Cu2InGaW4O16 (space group C2) by DFT (LDA) (remark: doubtful: it includes the strain energy of another functional's geometry) → ΔHf -2.16 eV atom⁻¹
NiAs-type CrSb, (11-20) face, 8.0 Å film by DFT-PBEsol → electron work function 4.65 eV
orthorhombic LaSbO4 (space group Pbcn) by MACE-MPA-0 (machine-learned potential) → volume per atom 15.4 Å³ per atom
cuprite-type Ag2O (space group Pn-3m), (111) face, 5.4 Å film by DFT (LDA) → ionization potential (IP) 5.63 eV
tetragonal Pd2SrAs2 (space group I4/mmm), (100) face, 6.7 Å film by DFT-PBE → ⟨dNN⟩ 2.649 Å, slab thickness between the outermost nuclei 4.766 Å, shortest nearest-neighbor distance 2.476 Å
1T-TiSe2 (space group P-3m1), sheet, 1 layer by DFT (LDA) → cleavage energy 0.30 J m-2
In2TeSe (space group Pmn21), neutral In vacancy (site 1 of 4), 32-atom cell, from the pure elements by DFT (LDA) (remark: doubtful) → defect formation energy 1.82 eV
alpha-SrSi2 by DFT-PBE → longitudinal sound speed in the polycrystalline material 5.429 km s⁻¹, S-wave velocity of the polycrystalline material 3.023 km s⁻¹, θD from the mean sound velocity 349.9 K; vs experiment: Debye temperature 380 K (polycrystal, from elastic constants, quoted from Hashimoto et al.)
1T-TiS2 (space group P-3m1), neutral S vacancy, under +3% of biaxial strain in the (0001) plane, 27-atom cell by DFT (LDA) → density of states within about 0.4 eV of the Fermi energy 0.379 states/eV per atom
orthorhombic PtSi (space group Pnma), neutral Si_Pt center, 32-atom cell by DFT-PBE → average displacement of first-nearest-neighbor atoms away from the defect site 0.019 Å, maximum atomic displacement in the host lattice 0.258 Å
trigonal VTi2S4Se2 (space group P3m1), Cl_Se center (site 2 of 2), 1 in 8 by r2SCAN+D3(BJ) → density of states within about 0.4 eV of the Fermi energy 0.352 states/eV per atom, spin polarization near the Fermi level 39.44 %, net spin magnetization integrated over the cell 4.431 μ_B, maximum local spin moment 1.190 μ_B
MgCaSi, thin (11-20)-oriented layer, about 9 Å thick (on the ordered crystal's own axes), with Ag for the outermost Mg by DFT-PBEsol → ⟨dNN⟩ 2.698 Å, distance between the outermost atomic planes 6.772 Å, distance from a substituent to the closest unsubstituted atom of the slab 2.499 Å